Simulation summary

At the MACE-MPA-0 (machine-learned potential) level, CoCuTe4 (P21/c) shows a cell volume per atom of 22.5 A^3/atom.

At the DFT-LDA level, cobalt monosilicide (Pnma) shows a cell volume per atom of 11.1 A^3/atom.

At the PBE+D3 level, InGa2AlO6 (R3) shows a cell volume per atom of 10.4 A^3/atom.

According to PBE+D3(BJ), 2H-tantalum disulfide has a cell volume per atom of 18.5 A^3/atom. When it is measured, the volume is 19.18 Å³/atom (diffraction).

At the MACE-MPA-0 (machine-learned potential) level, ordered GaAs0.25P0.75 (P-43m) shows a cell volume per atom of 21.5 A^3/atom.

According to GGA-PBE, rock-salt nickel hydride has a cell volume per atom of 6.4 A^3/atom.

According to PET-OMAD-S (machine-learned potential), zinc-blende cadmium telluride has a cell volume per atom of 34.3 A^3/atom. Experimentally, CdTe (F-43m) has a volume of 34.01 Å³/atom (diffraction).

At the MEAM (force field) level, 4H-silicon (P63/mmc) shows a cell volume per atom of 20.1 A^3/atom. Experimentally, Si (Fd-3m) has a volume of 20.02 Å³/atom (diffraction).

According to GGA-PBEsol, In2Ga3AlP6 (Cm) has a cell volume per atom of 21.8 A^3/atom.

According to rVV10, Al5BN6 (P-62m) has a cell volume per atom of 12.6 A^3/atom.

According to GGA-PBE, AuPd (R-3m) has a cell volume per atom of 16.6 A^3/atom.

According to GGA-PBEsol, CdCoGeNi (P4mm) has a cell volume per atom of 13.2 A^3/atom.

At the PBE+D3(BJ) level, SSe5Sn3 (R3) shows a cell volume per atom of 25.0 A^3/atom.

At the PET-OMat-S (machine-learned potential) level, BeMn2OsTi4 (P4/mmm) shows a cell volume per atom of 13.6 A^3/atom.

According to GGA-PBE, wurtzite aluminum arsenide (P63mc) has a cell volume per atom of 23.5 A^3/atom. Measurements on AlAs (F-43m) find a volume of 22.67 Å³/atom (diffraction).

According to r²SCAN, rock-salt potassium iodide has a cell volume per atom of 44.2 A^3/atom. In the lab, KI (Fm-3m) shows a volume of 43.78 Å³/atom (diffraction).